Simulation summary

With SevenNet-l3i5 (machine-learned potential), we obtain for CdSe in P63/mmc a V/N of 24.0 Å3/atom. Experiment gives CdSe (P63mc) a volume of 28.05 Å³/atom (diffraction).
With WC, we obtain for Zr6PtCu in Pm-3 a density of states within about 0.2 eV of the Fermi energy of 1.290 states/eV per atom.
Calculations on tetragonal Cs2ZnF5 in #123 ((001) in-plane biaxial strain of +2%, no out-of-plane cell relaxation) with WC yield a calculated band-gap energy of 0.00 eV.
With DFT-r2SCAN, we obtain for rhombohedral RbInO2 in #166 (remark: doubtful) a hole effective mass (harmonic mean over directions) of 1.359 m_0.
Calculations on rhombohedral CuAuSn in #166 with DFT-HSE06 yield a calculated band-gap energy of 0.00 eV.
With DFT-PBEsol, we obtain for ReFe2In in Fm-3m (on the lattice of MnFe2In) a calculated band-gap energy of 0.00 eV.
With DFT-PBEsol, we obtain for tetragonal Al2PSb in #115 ((110) in-plane biaxial strain of -2%) a V/N of 24.0 Å3/atom.
Calculations on trigonal Sr2H3Br in #164 (with the lattice vectors of Ba2H3Br) with DFT-HSE06 yield a calculated minimum vertical band gap of 2.845 eV.
Calculations on elpasolite Cs2NaYF6 in Fm-3m with DFT-HSE06 yield a V/N of 18.9 Å3/atom.
With DFT-PBEsol, we obtain for TaNb3Mo4 in Pmmm (-0.8% uniaxial strain along [010]) a lowest zone-center optical phonon frequency (negative if imaginary) of 91.00 cm^-1.
Calculations on tetragonal TiNiAl2 in #123 with DFT (LDA) yield a density of states within about 0.2 eV of the Fermi energy of 0.580 states/eV per atom and a mean Fermi speed of 4.009 10⁵ m/s.
With AM05, we obtain for TiTaWAg in P4mm a density of states within about 0.2 eV of the Fermi energy of 0.960 states/eV per atom and a mean Fermi speed of 3.355 10⁵ m/s.